corundum-type Ti2O3 (space group R-3c) (+1.5% uniaxial strain along [0001]) was studied in GGA-PBEsol, where its a-axis length equals 5.020 Å, its c equals 14.10 Å, its D_calc equals 4.655 g/cm3, its mean NN distance equals 2.003 Å, its minimum first-shell distance around O equals 2.003 Å and its longest O–X distance (X = first-shell neighbor) equals 2.060 Å. In experiments on unstrained Ti2O3 (corundum type, R-3c), the density is 4.59 g/cm³ (298 K). In experiments on unstrained Ti2O3 (corundum, R-3c), a = 5.157, c = 13.61 Å (296 K, X-ray diffraction).
Within GGA-PBEsol, orthorhombic Ti8CN3 (space group C222, #21) (at 4 GPa) is found to have an a-axis length of 5.808 Å, a b of 8.712 Å, a c of 5.810 Å, a D_calc of 4.936 g/cm3, a mean NN distance of 2.034 Å and a minimum first-shell distance around C of 2.049 Å.
Within GGA-PBEsol, monoclinic zirconia (space group P21/c, #14) is found to have an a-axis length of 5.128 Å, a b of 5.212 Å, a c of 5.295 Å, a D_calc of 5.864 g/cm3, a mean NN distance of 2.083 Å and a conventional unit-cell parameter β of 99.61 deg. In the lab, it shows a = 5.148, b = 5.203, c = 5.316 Å (on the paper's own axes) and a density of 5.69 g/cm³ (baddeleyite, specific gravity of pigment).
monoclinic ordered Mg0.5Zn0.5WO4 (space group P2, #3) was studied in GGA-PBEsol, where its a-axis length equals 4.683 Å, its b equals 5.698 Å, its c equals 4.930 Å, its D_calc equals 7.389 g/cm3, its mean NN distance equals 1.881 Å and its conventional unit-cell parameter β equals 90.50 deg.